Co₂SSe₂ in R3̄m by rev-vdW-DF2 → ΔHf -0.28 eV per atom
TaPtSe₄ in P3̄m1 by r²SCAN+D3(BJ) → density of states N(E) averaged over approximately EF ± 0.2 eV 0.356 states/eV per atom
Ti₃Cu₄ in I4/mmm by PET-OMat-S (machine-learned potential) → mean atomic volume 14.0 Å^3/atom [experiment: volume = 13.86 Å³/atom (diffraction)]
Cr3Au7 in C2/m by GGA-PBEsol (remark: not the ground state) → total magnetic moment per atom 1.23 Bohr magnetons per atom